DFT results

According to LDA, CaPbSe2 in R-3m has a lowest optical phonon at the zone centre (negative if imaginary) of 73.47 cm⁻¹. According to PBEsol, Fe15Co in Pm-3m, #221 (uniaxially strained by +2% along [001]) has a volume of 11.0 Å³ per atom. At the MACE-MPA-0 (machine-learned potential) level, NiPb3P4 in I-42m, #121 shows a volume of 26.1 Å³ per atom. According to PBEsol, Li2AgCl3 in Immm, #71 (+0.8% isotropic strain within the (100) plane) has an electron effective mass of 0.42 electron masses. At the PBEsol level, WMoSiN in Pmm2, #25 (uniaxially strained by +1% along [010]) shows a volume of 12.7 Å³ per atom. According to PBE, an isolated sheet of HfPt3Se8 (in-plane εxx = εyy = +0.8%) has an electron affinity of 4.72 eV. According to PBEsol, La3TiBi2O9 in Cmmm, #65 has a density of states within about 0.4 eV of the Fermi level of 0.642 states/eV per atom. At the PBE level, LiGa2 in P6/mmm (remark: doubtful) shows a mean Fermi velocity of 9.038 10⁵ m/s. At the PBE level, Cs2AgBiCl6 double perovskite in Fm-3m (-3.6% biaxial strain in the (111) plane) shows a hole mass (harmonic mean over directions) of 0.441 m_e, an energy relative to the unstrained cell of 9.510 meV/atom and a mean in-plane stress, positive in tension of -1.275 GPa. At the PBE level, PbSnSSe in P4/mmm, #123 (+2% strain along the [110] axis, no transverse cell relaxation) shows an energy relative to the unstrained cell of 3.821 meV/atom and a uniaxial stress, positive in tension of 2.171 GPa. According to PBE, AuCuSn2 in P-6m2 (+1.6% biaxial strain in the (0001) plane, other dimensions held) has a density of states within about 0.2 eV of the Fermi level of 0.369 states/eV per atom, an energy relative to the unstrained cell of 5.090 meV/atom and a mean in-plane stress, positive in tension of 2.434 GPa. At the rev-vdW-DF2 level, Mg in Im-3m shows a density of states within about 0.2 eV of the Fermi level of 0.384 states/eV per atom. According to r²SCAN, BaScBO3F2 in P-62c, #190 has a bulk modulus of 69 GPa. According to LDA, Hf4Nb in P-3m1, #164 (at p = 0.5 GPa) has a volume of 20.2 Å³ per atom. In experiments on ZrN (Fm-3m), the C44 is 138 GPa (295 K, neutron scattering), the Poisson's ratio is 0.25 and the Debye temperature is 515 K (B1, calorimetric, computed per mole of metal atoms, not per mole of all atoms, low-temperature specific heat). According to PBEsol, B1 zirconium(III) nitride has an elastic constant C44 of 122.6 GPa, a Poisson's ratio (Hill average) of 0.253, a longitudinal speed of sound in a polycrystal of 8.080 km/s, a transverse speed of sound in a polycrystal of 4.648 km/s and an elastic Debye temperature of 676.5 K. According to PBE, monoclinic CuF2 in P21/c (-4.5% uniaxial strain along [001]) (remark: not the ground state; doubtful) has a magnetic moment of 0.33 μB per atom. According to PBE, KTlI2 in P-3m1, #164 has a formation energy of -1.17 eV per atom. Experiment gives RuGe (P213) a band gap of 0.15 eV (B20 cubic, ceramic, electrical resistivity). At the HSE06 level, FeSi-type RuGe (remark: doubtful: the step to a band edge, which was taken from another method's bands, may not hold here) shows a theoretical smallest direct gap of 0.686 eV. At the PBE+U level, Mn2PdAg3O6 in C2/m, #12 shows a volume of 13.4 Å³ per atom. At the PET-OMAD-S (machine-learned potential) level, MgZnF4 in Cmmm, #65 (-1.5% isotropic strain within the (001) plane) shows a volume of 11.1 Å³ per atom. According to PET-MAD-S 1.6 (machine-learned potential), Ti3W4 in Fmmm (-0.8% uniaxial strain along [001]) has an energy relative to the unstrained cell of 0.646 meV/atom and a uniaxial stress, positive in tension of -1.603 GPa. According to PET-OMat-S (machine-learned potential), Ba2NbTiO6 in P4/mmm, #123 (shear strain of +6.75% between the [100] and [001] directions) has a lowest optical phonon at the zone centre (negative if imaginary) of -95.28 cm⁻¹. At the MACE-MPA-0+D3(BJ) (machine-learned potential) level, RbKCu2O4 in Amm2, #38 (remark: doubtful: it relaxed to a cell whose proportions differ from the given one's by over 8%) shows a volume of 18.1 Å³ per atom. According to rVV10, RhNi in R-3m, #166 has a density of states within about 0.2 eV of the Fermi level of 1.685 states/eV per atom, a mean Fermi velocity of 3.145 10⁵ m/s, a spin polarisation near the Fermi level of -26.36 % and a largest spin moment on one atom of 0.776 μB. According to PBEsol, CuAl3 in I4/mmm, #139 (in the AgAl3 lattice) has a density of states within about 0.2 eV of the Fermi level of 0.353 states/eV per atom, a mean Fermi velocity of 12.83 10⁵ m/s, a Drude plasma energy (mean over directions) of 10.20 eV, a Drude plasma energy (in the basal plane) of 10.35 eV, a Drude plasma energy (along c) of 9.907 eV and a resistivity times mean free path, ρλ (mean over directions) of 6.524 10⁻¹⁶ Ω m². According to LDA, Ge3Si7 in Cm, #8 has a volume of 20.3 Å³ per atom. In experiments on CdTe (F-43m), the band gap is 1.44 eV (298 K). At the SCAN level, zinc-blende cadmium(II) telluride shows a theoretical band gap of 1.01 eV. At the LDA level, wurtzite AlN in P63mc (-2.4% biaxial strain in the (0001) plane, other dimensions held) shows a mean distance to the nearest neighbour of 1.847 Å, a shortest distance from Al to its first shell of neighbours of 1.847 Å and a longest distance from Al to its first shell of neighbours of 1.868 Å. When unstrained ZrMo2O8 (C2/c) is measured, the volume is 13.00 Å³/atom (diffraction). At the PET-OMat-S (machine-learned potential) level, ZrMo2O8 in C2/c (+3% biaxial strain in the (010) plane) shows a volume of 13.8 Å³ per atom. According to PBE, Mg2InGaAl2O8 in Pm, #6 has a volume of 11.0 Å³ per atom. At the PBEsol level, TiTaC2 in P4/mmm, #123 (+2% strain along the [100] axis, no transverse cell relaxation) shows a lowest optical phonon at the zone centre (negative if imaginary) of 234.8 cm⁻¹. Experiment gives BiSbO4 (C2/c) at ambient pressure a volume of 12.86 Å³/atom (293 K, diffraction). At the PBEsol level, bismuth antimonate in P-4m2, #115 (at p = 5 GPa) shows a volume of 12.3 Å³ per atom.